At the DFT-LDA level, GeSi$_{7}$ [R3m] ((0001)-plane biaxial strain: -1.5%) shows an a-axis length of 3.788 Å, a c-axis length of 37.89 Å, a density of 2.849 g/cc, a mean NN distance of 2.330 Å, a minimum first-shell coordination distance d$_{min}$ of Ge of 2.343 Å and a longest Ge bond length in the first coordination shell of 2.381 Å.

According to PBE+D3(BJ), InNbP$_{2}$I$_{2}$ [P2/m] (under 1.5 GPa pressure) has an a-axis length of 5.973 Å, a unit-cell parameter b of 3.713 Å, a c-axis length of 6.879 Å, a density of 5.829 g/cc, a mean NN distance of 2.600 Å and a minimum first-shell coordination distance d$_{min}$ of Nb of 2.439 Å.

At the DFT (PBEsol) level, LaYAl$_{2}$O$_{6}$ [P4/mmm] shows an a-axis length of 3.725 Å, a c-axis length of 7.446 Å, a density of 6.071 g/cc and a mean NN distance of 2.006 Å.

At the PBE+D3(BJ) level, VSnSe$_{4}$ [P$\bar{3}$m1] (ferromagnetic (0001) planes stacked antiferromagnetically) shows an a-axis length of 3.651 Å, a c-axis length of 11.63 Å, a density of 6.005 g/cc and a mean NN distance of 2.614 Å.

At the r2SCAN meta-GGA level, TaNbO$_{5}$ [Pmm2] shows an a-axis length of 3.833 Å, a unit-cell parameter b of 12.98 Å, a c-axis length of 3.920 Å, a density of 6.025 g/cc, a mean NN distance of 1.879 Å and a minimum first-shell coordination distance d$_{min}$ of Ta of 1.848 Å.

At the DFT (PBE) level, CrZn$_{2}$Te$_{3}$ [Imm2] (under 6 GPa pressure) shows an a-axis length of 4.137 Å, a unit-cell parameter b of 12.65 Å, a c-axis length of 6.135 Å, a density of 5.853 g/cc, a mean NN distance of 2.583 Å and a minimum first-shell coordination distance d$_{min}$ of Te of 2.574 Å.

According to r2SCAN meta-GGA, In3GaTe3Se [Immm] (+1.6% uniaxial strain along [100]) has an a-axis length of 6.169 Å, a unit-cell parameter b of 6.108 Å, a c-axis length of 11.98 Å, a density of 6.446 g/cc, a mean NN distance of 2.941 Å and a minimum first-shell coordination distance d$_{min}$ of Te of 2.959 Å.

At the DFT (PBEsol) level, YSc2N3 [P-3m1] (+1% biaxial strain in the (0001) plane) shows an a-axis length of 3.289 Å, a c-axis length of 15.87 Å, a density of 4.933 g/cc, a mean NN distance of 2.299 Å, a minimum first-shell coordination distance d$_{min}$ of Y of 2.376 Å and a longest Y bond length in the first coordination shell of 2.376 Å.

According to DFT (PBE), KLiTe2 [P63/mmc] (at 2 GPa) has an a-axis length of 4.771 Å, a c-axis length of 13.13 Å, a density of 3.866 g/cc, a mean NN distance of 2.983 Å, a minimum first-shell coordination distance d$_{min}$ of Li of 3.079 Å and a longest Li bond length in the first coordination shell of 3.079 Å.

According to DFT (PBEsol), Fe$_{6}$GaBi [P$\bar{6}$m2] (treated as non-magnetic) has an a-axis length of 5.235 Å, a c-axis length of 4.052 Å, a density of 10.60 g/cc and a mean NN distance of 2.441 Å.

According to DFT (PBE), TaCoC [Pmma] has an a-axis length of 10.48 Å, a unit-cell parameter b of 2.990 Å and a c-axis length of 6.321 Å.

According to r2SCAN meta-GGA, NbWO$_{4}$ [I$\bar{4}$m2] ((001)-plane biaxial strain: +0.8%) has an a-axis length of 4.018 Å, a c-axis length of 8.502 Å, a density of 8.244 g/cc, a mean NN distance of 2.009 Å, a minimum first-shell coordination distance d$_{min}$ of Nb of 2.009 Å and a longest Nb bond length in the first coordination shell of 2.143 Å.

At the DFT (PBEsol) level, Sc$_{2}$In$_{2}$AlN$_{5}$ [R3m] (under uniaxial strain of -0.75% in the [0001] direction) shows an a-axis length of 3.168 Å, a c-axis length of 38.38 Å, a density of 6.220 g/cc, a mean NN distance of 2.211 Å, a minimum first-shell coordination distance d$_{min}$ of In of 2.277 Å and a longest In bond length in the first coordination shell of 2.316 Å.

Measurements on Ca3PCl3 (Pm-3m) find a = 5.683 Å (diffraction). At the DFT (PBE) level, Ca$_{3}$PCl$_{3}$ [Pm$\bar{3}$m] shows an a-axis length of 5.713 Å, a density of 2.293 g/cc and a mean NN distance of 2.857 Å.

At the DFT (PBE) level, V$_{3}$MnP$_{3}$ [C2/m] shows an a-axis length of 13.10 Å, a unit-cell parameter b of 3.198 Å, a c-axis length of 8.700 Å and an angle β between the conventional lattice vectors a and c of 99.40 degrees.

At the DFT (PBE) level, Ti$_{2}$Cr$_{3}$AuGa$_{3}$ [P6$_{3}$/mcm] shows an a-axis length of 7.707 Å and a c-axis length of 5.446 Å.

According to DFT (PBEsol), ScInB$_{2}$O$_{6}$ [R$\bar{3}$] (under uniaxial strain of -1.2% in the [1$\bar{1}$00] direction) has an a-axis length of 4.774 Å, a c-axis length of 15.39 Å, a density of 4.515 g/cc, a mean NN distance of 1.533 Å, a minimum first-shell coordination distance d$_{min}$ of In of 2.169 Å and a longest In bond length in the first coordination shell of 2.183 Å.

According to DFT (PBE), InGaPSb [Pm] ((001)-plane biaxial strain: +1.5%) has an a-axis length of 7.194 Å, a unit-cell parameter b of 4.334 Å, a c-axis length of 7.367 Å, a density of 4.876 g/cc, a mean NN distance of 2.553 Å and a minimum first-shell coordination distance d$_{min}$ of Ga of 2.432 Å.

At the DFT (PBE) level, ScIn2GaN4 [P3m1] (-1.2% biaxial strain in the (0001) plane) shows an a-axis length of 3.435 Å, a c-axis length of 11.30 Å, a density of 5.758 g/cc, a mean NN distance of 2.067 Å, a minimum first-shell coordination distance d$_{min}$ of N of 1.952 Å and a longest N bond length in the first coordination shell of 2.206 Å.

According to DFT (PBEsol), Si$_{2}$CO$_{6}$ [C222] (under 7.5 GPa pressure) has an a-axis length of 4.788 Å, a unit-cell parameter b of 8.034 Å, a c-axis length of 5.213 Å, a density of 2.719 g/cc, a mean NN distance of 1.468 Å and a minimum first-shell coordination distance d$_{min}$ of Si of 1.598 Å.

According to r2SCAN meta-GGA, Sc$_{2}$AsPO$_{8}$ [I$\bar{4}$m2] ((001)-plane biaxial strain: -1.5%) has an a-axis length of 6.579 Å, a c-axis length of 6.027 Å, a density of 4.123 g/cc, a mean NN distance of 1.695 Å, a minimum first-shell coordination distance d$_{min}$ of Sc of 2.077 Å and a longest Sc bond length in the first coordination shell of 2.354 Å.

Measurements on unstrained SiO2 (high quartz (hexagonal), P6222) find a = 5.01, c = 5.47 Å (high-temperature form). Measurements on unstrained SiO2 (β-quartz, P6222) find a density of 2.533 g/cm³. According to r2SCAN meta-GGA, β-quartz SiO$_{2}$ ((0001)-plane biaxial strain: -0.8%) has an a-axis length of 5.019 Å, a c-axis length of 5.593 Å, a density of 2.453 g/cc, a mean NN distance of 1.606 Å, a minimum first-shell coordination distance d$_{min}$ of O of 1.606 Å and a longest O bond length in the first coordination shell of 1.606 Å.

As measured, unstrained Ta5Si3 (I4/mcm) has a = 6.503, c = 11.849 Å (experimental value quoted from Parthé et al. 1955) and a density of 13.06 g/cm³ (given as specific gravity). According to r2SCAN meta-GGA, alpha-Ta5Si3 [I4/mcm] (-1.6% biaxial strain in the (001) plane) has an a-axis length of 6.425 Å, a c-axis length of 12.02 Å, a density of 13.24 g/cc, a mean NN distance of 2.538 Å, a minimum first-shell coordination distance d$_{min}$ of Si of 2.356 Å and a longest Si bond length in the first coordination shell of 3.006 Å.

According to rev-vdW-DF2, WHf3Se2Te6 [P3m1] has an a-axis length of 3.727 Å, a c-axis length of 27.61 Å, a density of 8.212 g/cc and a mean NN distance of 2.793 Å.

At the DFT (PBEsol) level, ZrGeO$_{4}$ [I$\bar{4}$m2] (under 8 GPa pressure) shows an a-axis length of 3.771 Å, a c-axis length of 10.09 Å, a density of 5.272 g/cc, a mean NN distance of 1.905 Å, a minimum first-shell coordination distance d$_{min}$ of O of 1.866 Å and a longest O bond length in the first coordination shell of 2.414 Å.

According to DFT (PBEsol), MgPb [Pmma] (under uniaxial strain of -1% in the [010] direction) has an a-axis length of 5.362 Å, a unit-cell parameter b of 3.504 Å, a c-axis length of 5.364 Å, a density of 7.629 g/cc, a mean NN distance of 3.198 Å and a minimum first-shell coordination distance d$_{min}$ of Mg of 3.198 Å.

As measured, SiC (4H, P63mc) has a density of 3.2 g/cm³. At the rev-vdW-DF2 level, SiC [P6$_{3}$/mmc] shows an a-axis length of 3.097 Å, a c-axis length of 7.000 Å, a density of 2.291 g/cc, a mean NN distance of 1.788 Å, a minimum first-shell coordination distance d$_{min}$ of Si of 1.788 Å and a longest Si bond length in the first coordination shell of 1.788 Å.

At the PBE+U level, Na2Co2SeO6 [C2/m] shows an a-axis length of 5.263 Å, a unit-cell parameter b of 8.950 Å, a c-axis length of 5.790 Å and an angle β between the conventional lattice vectors a and c of 108.7 degrees.

At the r2SCAN meta-GGA level, Zn2PH [P-6m2] (at 6 GPa) shows an a-axis length of 3.887 Å, a c-axis length of 4.560 Å, a density of 4.529 g/cc, a mean NN distance of 2.244 Å, a minimum first-shell coordination distance d$_{min}$ of P of 2.244 Å and a longest P bond length in the first coordination shell of 2.280 Å.

At the DFT (PBEsol) level, BiScO$_{3}$ [R3m] shows an a-axis length of 5.815 Å, a c-axis length of 7.404 Å, a density of 6.937 g/cc and a mean NN distance of 2.048 Å.

According to PBE+D3(BJ), WMoS2Se2 [R3m] (at 2 GPa) has an a-axis length of 3.201 Å, a c-axis length of 36.27 Å, a density of 7.770 g/cc, a mean NN distance of 2.441 Å, a minimum first-shell coordination distance d$_{min}$ of Se of 2.517 Å and a longest Se bond length in the first coordination shell of 2.524 Å.

Experimentally, LuTaO4 (M'-type fergusonite, P2/a, P2/c) has a = 5.237, b = 5.424, c = 5.058 Å (ceramic, P2/a setting, powder XRD, on the paper's own axes). Experimentally, unstrained LuTaO4 (phase not stated) has a density of 9.75 g/cm³. At the DFT (PBEsol) level, M'-LuTaO4 [P2/c] (+2% uniaxial strain along [010]) shows an a-axis length of 5.038 Å, a unit-cell parameter b of 5.493 Å, a c-axis length of 5.209 Å, a density of 9.727 g/cc, a mean NN distance of 1.970 Å and a minimum first-shell coordination distance d$_{min}$ of Lu of 2.221 Å.